Crystal; Symmetry; Case; Theory; Remark; Result; experiment
monoclinic HfO6Ti2; C2/m; -; r²SCAN+rVV10; -; total magnetic moment per atom 0.00 μB per atom; -
cubic Cu3Li4P4Ta; P-43m; -; r²SCAN+rVV10, with faces that a learned potential relaxed and DFT didn't; -; energy of formation of a 5 nm nanocrystal based on surface slabs optimised with an ML potential instead of DFT -0.508 eV per atom; -
orthorhombic AsCs3S4; Pnma; -; r²SCAN+rVV10; -; incompressibility 19 GPa; -
monoclinic AlHg2NaO4; P2/c; -; HSE06; -; calculated smallest direct band-gap energy E_g,dir 3.59 eV; -
monoclinic Al5C20N4PSi18; Pm; (101) slab; r2SCAN; may be polar; surface formation energy 3.34 J m-2; -
monoclinic O4PdSr3; P2/m; -; r2SCAN; -; "volumetric mass density 5.70 g/cm^3; ΔE vs. competing phases 46 meV/atom; cohesive energy per atom 5.02 eV per atom"; -
Y6MoO12; R-3; -; HSE06; -; calculated smallest direct band-gap energy E_g,dir 3.72 eV; -
tetragonal Ga2GeP4Zn; I-42m; -; HSE06; -; calculated E_gap 2.09 eV; -
rhombohedral Bi2S2Se; R-3m; -; HSE06+D3; -; cell volume per atom 25.8 A^3/atom; -
orthorhombic CrLiO4Si; Pnma; -; r²SCAN+U; -; ΔE_f -2.71 eV per atom; -
orthorhombic GeO2; Fddd; -; HSE06; -; cell volume per atom 14.1 A^3/atom; GeO2 (P42/mnm): volume 9.26 Å³/atom (diffraction)
rhombohedral Ge9O24Sn7; R3; -; r2SCAN; -; "volumetric mass density 5.07 g/cm^3; ΔE vs. competing phases 37 meV/atom; cohesive energy per atom 4.77 eV per atom"; -
tetragonal CdGeIn2N4; I-42m; (102) slab; r²SCAN+rVV10; -; surface formation energy 1.83 J m-2; -
monoclinic C2Nb2Zr; C2/m; -; r2SCAN; -; ΔE_f -0.70 eV per atom; -
trigonal S2Sb6Se5Te4Zn2; P-3m1; -; r²SCAN+rVV10; -; total magnetic moment per atom 0.00 μB per atom; -
tetragonal O41Ru12Tl12; I-4m2; -; r2SCAN; -; incompressibility 160 GPa; -
tetragonal SbTa2; P4/nmm; -; r²SCAN+rVV10; -; ΔE_f -0.12 eV per atom; -
Ti3WAl2; P-3m1; -; r2SCAN; -; cell volume per atom 15.9 A^3/atom; -
hexagonal Al4GaN5; P6_3mc; (10-10) slab; r²SCAN+rVV10; -; surface formation energy 2.49 J m-2; -
rhombohedral S3ScY; R3c; (0001) slab; r2SCAN; -; surface formation energy 0.56 J m-2; -
tetragonal Pr2Se2Te; I-42d; -; r²SCAN+rVV10; -; "shear modulus G 31 GPa; Young's modulus 79 GPa"; -
monoclinic Ca2P2Se6; P2_1/c; -; HSE06; -; cell volume per atom 25.4 A^3/atom; volume 24.90 Å³/atom (diffraction)
rhombohedral AsCsF6; R-3m; -; r2SCAN; -; ΔE_f -2.66 eV per atom; -
ScSbO4; I41/a; -; G0W0 from r²SCAN; -; calculated fundamental band gap from G₀W₀ 4.71 eV; -
tetragonal Ag2SbTh5; I4/mcm; (310) slab; r²SCAN+rVV10; -; vacuum work function 3.39 eV; -
orthorhombic BC7La; Cmcm; -; r2SCAN; -; cell volume per atom 11.7 A^3/atom; -
tetragonal GeScTe; P4/nmm; -; r2SCAN; -; incompressibility 66 GPa; -
BaSc4Ru2Sn; Cmcm; -; r²SCAN+rVV10; -; ΔE_f -0.62 eV per atom; -
LiYZr15O30; P1; neutral Zr vacancy; r2SCAN; -; change in total supercell magnetisation on introducing a vacancy 0.00 μB; -
triclinic La2MgN5ScSi; P-1; -; r²SCAN+rVV10; -; "volumetric mass density 5.63 g/cm^3; cohesive energy per atom 5.93 eV per atom"; -
hexagonal Te2Ti; P6_3mc; -; r²SCAN+rVV10; -; ΔE_f -0.82 eV per atom; Te2Ti (P-3m1): formation enthalpy -50.9 kcal/mol
PbTcO3; Imma; -; HSE06; -; calculated E_gap 2.49 eV; -